DFT results

PET-MAD-S 1.6 (machine-learned potential) gives ordered MgS0.5Se0.5 (#156) an E_form of -1.57 eV atom⁻¹.
DFT-PBE predicts that GaAl2BP4 (#6) (-2% biaxial strain in the (001) plane) has a longest P–X distance (X = first-shell neighbor) of 2.423 Å and an ε⊥ (normal to the (001) plane) of 1.623 %.
DFT-PBEsol gives In2SbAlN4 (#82) a lowest zone-centre optic mode frequency (negative when imaginary) of 73.79 cm^-1.
DFT-r2SCAN gives TaCu (R-3m) a mean density of states in a window of roughly ±0.2 eV centred on EF of 0.711 states/eV per atom and an average Fermi velocity of 5.613 10⁵ m/s.
DFT-PBEsol gives CuIn4AuSn4 (C2) an E_form of -0.07 eV atom⁻¹.
DFT-HSE06 gives Sc2O2Te (I4/mmm) (+2% uniaxial strain along [001]) a calculated lowest direct bandgap of 2.407 eV.
PET-OMAD-S (machine-learned potential) gives GaAl2Sb2As (P3m1) (+1% biaxial strain in the (10-10) plane) a V/N of 27.1 Å³/atom.
SevenNet-0 (machine-learned potential) predicts that B2NP (R3m) (remark: without LO-TO splitting) has a maximum zone-center phonon frequency (no LO-TO splitting) of 936 cm^-1.
PET-OMat-S (machine-learned potential) gives PbSnS2 (#166) (on the lattice of PbSnSe2) a lowest zone-centre optic mode frequency (negative when imaginary) of -94.87 cm^-1.
PET-OMat-S (machine-learned potential) gives ordered Hf0.75Zr0.25 (#25) (+2.4% biaxial strain in the (010) plane) an E_strained − E_unstrained of 15.35 meV atom⁻¹ and a mean in-plane stress (negative in compression) of 4.397 GPa.
DFT-HSE06 gives TiGe (P63mc) (on the lattice of SnGe) a calculated lowest direct bandgap of 1.212 eV.
DFT-r2SCAN predicts that Au4InSn (R3) has a mean density of states in a window of roughly ±0.2 eV centred on EF of 0.300 states/eV per atom.
In experiments on ReCrO4 (C2/m), the volume is 10.23 Å³/atom (diffraction). DFT-PBE gives ReCrO4 (Immm) a V/N of 10.5 Å³/atom.
DFT-r2SCAN gives Ge3Hf3N8 (#6) (remark: doubtful: it includes the strain energy of another functional's geometry) an E_form of -0.84 eV atom⁻¹.
DFT (LDA) gives GaAlSe3 (R-3) an E_form of -0.68 eV atom⁻¹.
DFT-PBEsol gives ordered Sr0.5Ba0.5Mg2Sb2 (#10) (remark: doubtful) an electron effective mass m* of 0.29 m_e.
PBE0@PBE gives β-Mg2P2O7 (#12) (-0.8% biaxial strain in the (001) plane) a calculated band gap of 8.35 eV.
DFT (LDA) gives ScBiO3 (#9) (remark: doubtful: it includes the strain energy of another functional's geometry) an E_form of -2.56 eV atom⁻¹.
As measured, unstrained Ag2CO3 (monoclinic, P21/m) has a band gap of 2.5 eV. GW (G0W0@PBE) predicts that Ag2CO3 (#11) (-1.6% uniaxial strain along [010]) has a calculated band gap of 1.78 eV.
PET-OMAD-S (machine-learned potential) predicts that ordered TiGeSe0.5S0.5 (#99) has a K0 of 117 GPa.
In experiments on unstrained BaZr0.5Sn0.5O3 (alloy, Pm-3m), the band gap is 4.2 eV (UV-vis diffuse reflectance at room temperature). DFT-PBE predicts that Ba2ZrSnO6 (Pmmm) (on the lattice of Ba2TiSnO6) has a calculated band gap of 2.68 eV.
DFT-PBEsol predicts that MnFe3Ni12 (#123) (+0.8% biaxial strain in the (001) plane) has a V/N of 10.7 Å³/atom.
MACE-MPA-0 (machine-learned potential) gives ordered HfSn0.5Ge0.5O4 (#35) (remark: without LO-TO splitting) a maximum zone-center phonon frequency (no LO-TO splitting) of 756 cm^-1.
PBE0@PBE gives ordered InP0.875As0.125 (#146) (-3.6% uniaxial strain along [0001], other dimensions held) (remark: doubtful: the step to a band edge, which was taken from another method's bands, may not hold here) a calculated lowest direct bandgap of 0.452 eV.
DFT-PBE gives SrMgSe2 (#166) (+1.5% biaxial strain in the (0001) plane) a V/N of 26.3 Å³/atom.
DFT-PBEsol predicts that rocksalt ZrN (+1% uniaxial strain along [001]) has a Fermi-level density of states of 0.331 states/eV per atom, an average Fermi velocity of 10.28 10⁵ m/s, an E_strained − E_unstrained of 1.816 meV atom⁻¹ and an applied uniaxial stress (σ > 0 for tension) of 5.074 GPa.
LAK gives PbGe3 (P3m1) (on the lattice of SnGe3) a mean density of states in a window of roughly ±0.4 eV centred on EF of 0.122 states/eV per atom.
DFT (LDA) predicts that SnTiS2Se2 (#156) (-1% biaxial strain in the (0001) plane) has an E_strained − E_unstrained of 2.213 meV atom⁻¹ and a mean in-plane stress (negative in compression) of -1.530 GPa.
SevenNet-0 (machine-learned potential) gives InGaAlN3 (#8) (remark: without LO-TO splitting) a maximum zone-center phonon frequency (no LO-TO splitting) of 660 cm^-1.
DFT (LDA) predicts that AuIn2Sn2Sb (R3m) has a mean density of states in a window of roughly ±0.2 eV centred on EF of 0.418 states/eV per atom.
DFT-PBE gives LaCu2InO4 (#12) (-1% biaxial strain in the (001) plane) a longest In–X distance (X = first-shell neighbor) of 2.273 Å and an ε⊥ (normal to the (001) plane) of 1.206 %.
Experimentally, Si0.5Ge0.5 (diamond-type random alloy, Fd-3m) has a highest zone-centre phonon of 490 cm⁻¹ (film, 300 K, Raman scattering). GFN1-xTB (tight binding) predicts that ordered Si0.5Ge0.5 (#119) (+3% uniaxial strain along [110], other dimensions held) (remark: without LO-TO splitting) has a maximum zone-center phonon frequency (no LO-TO splitting) of 408 cm^-1.